Computed values

When rhombohedral RbLaS2 in R-3m ((0001) plane strained biaxially by -2%) is calculated with HSE06@PBE, the calculated min. direct gap is 3.705 eV.
When monoclinic ordered Ge0.5Si0.5O2 in P21 is calculated with mBJ, the calculated min. direct gap is 6.860 eV.
We ran LDA (VWN) on cubic perovskite PbSnO3 ([001] axis strained uniaxially by +2%) and found that its calculated min. direct gap is 2.212 eV. Experimentally, unstrained PbSnO3 (Fd-3m) has a band gap of 2.8 eV (powder, UV-vis diffuse reflectance).
When Mg2ZnCl6 in C2/m is calculated with PBE+D3(BJ), the calculated min. direct gap is 4.791 eV.
We ran PBE+D3(BJ) on zinc-blende InP in F-43m ([001] axis strained uniaxially by +1.6%) and found that its calculated min. direct gap is 0.562 eV. In the lab, unstrained InP (cubic (-43m), F-43m) shows a band gap of 1.35 eV.
When tetragonal WS3 in P4/ncc (at 1.5 gigapascals) is calculated with GFN1-xTB (tight binding) (remark: doubtful: it relaxed to a cell whose proportions differ from the given one's by over 8%), the calculated min. direct gap is 0.415 eV.
We ran HSE06@PBE on a free-standing 2D crystal of CdSn5O6 and found that its calculated min. direct gap is 2.384 eV.
We ran PBE0@PBE on orthorhombic AgGaSeS in I212121 and found that its calculated min. direct gap is 2.508 eV. In the lab, AgGaSeS (alloy, I-42d) shows a band gap of 2.33 eV (nanostructure, UV-vis absorption edge extrapolation).
When tetragonal CaFCl in P4/nmm ((001) plane strained biaxially by +0.75%) is calculated with r²SCAN+D3(BJ), the calculated min. direct gap is 6.288 eV.
We ran GW (G₀W₀@PBEsol) on trigonal ordered Ga0.5Al0.5As in P3m1 and found that its calculated min. direct gap is 1.479 eV.
When trigonal CaSnPbCl6 in P312 ((0001) plane strained biaxially by -1.2%) is calculated with optB88-vdW, the calculated min. direct gap is 2.979 eV.
When orthorhombic BaScO2I in Cmcm is calculated with r²SCAN+D3(BJ), the calculated min. direct gap is 3.547 eV.
We ran PBE on orthorhombic HfZrSi2Se8 in C222 and found that its calculated min. direct gap is 0.519 eV.
We ran PBE+D3 on rhombohedral In2AlGaO6 in R3 and found that its calculated min. direct gap is 2.354 eV.
We ran HSE06@PBE on β-quartz GeO2 and found that its calculated min. direct gap is 4.924 eV. When GeO2 (rutile, P42/mnm) is measured, the optical gap is 5.35 eV (direct-allowed transition).
When Ga3PAsSb in Cm is calculated with PBE (remark: doubtful: the gap is so narrow that the bands may be crossed or inverted), the calculated min. direct gap is 0.072 eV.
We ran GLLB-SC on Ba2ZrTiO6 in P4/mmm (-2% biaxial strain in the (110) plane) and found that its calculated min. direct gap is 3.851 eV.
When B4 MgSe is calculated with AM05, the calculated min. direct gap is 2.665 eV. When MgSe (zinc blende, F-43m) is measured, the band gap is 4.05 eV (300 K).
We ran r2SCAN on MgZnO2 in P3m1 (at 8 GPa) and found that its calculated min. direct gap is 2.447 eV. Experiment gives MgZnO2 (alloy, P63mc) a band gap of 4.5 eV (film).
We ran HSE06@PBE on monoclinic MgSnZn2O4 in Cm ([001] axis strained uniaxially by +1.5%) and found that its calculated min. direct gap is 2.896 eV.
When a free-standing 2D crystal of ordered InSe0.5S0.5 (biaxial strain ε_∥ = +1%) is calculated with HSE06@PBE, the calculated min. direct gap is 2.167 eV.
We ran r2SCAN on rhombohedral LiBiTiSnO6 in R3 ([11-20] axis strained uniaxially by +1.5%) and found that its calculated min. direct gap is 2.692 eV.
When hexagonal La2ZrN2S2 in P-6m2 is calculated with LDA, the calculated min. direct gap is 0.147 eV.
We ran r2SCAN on gamma-CuCl and found that its calculated min. direct gap is 0.984 eV. Experimentally, it has a band gap of 3.4 eV (sphalerite, 4.2 K, direct).
We ran HSE06@PBE on rhombohedral ordered Sn0.75Si0.25O2 in R-3 and found that its calculated min. direct gap is 2.605 eV.
We ran PBE on tetragonal ZrOS (under biaxial strain of +1.5% in the (001) plane, other dimensions fixed) and found that its calculated min. direct gap is 0.915 eV.
We ran WC on rhombohedral Na2Hf3Cl8 in R3m ((11-20) plane strained biaxially by +4.5%) and found that its calculated min. direct gap is 0.368 eV.
We ran PBE on tetragonal SnWO5 in I4mm and found that its calculated min. direct gap is 2.289 eV.
When trigonal ordered MoS1.5Se0.5 in P3m1 is calculated with HSE06@PBE, the calculated min. direct gap is 1.881 eV.
When tetragonal InGaAl2N4 in I-42m (sheared by +2.25% between the [100] and [001] axes) is calculated with mBJ, the calculated min. direct gap is 2.763 eV.
We ran HSE06@PBE on cubic Na3BiSe3 in P213 and found that its calculated min. direct gap is 2.647 eV.
We ran PBEsol+U on stannite Cu2ZnSiSe4 and found that its calculated min. direct gap is 0.807 eV. As measured, Cu2ZnSiSe4 (wurtz-stannite, Pmn21) has a smallest direct gap of 2.35 eV (300 K).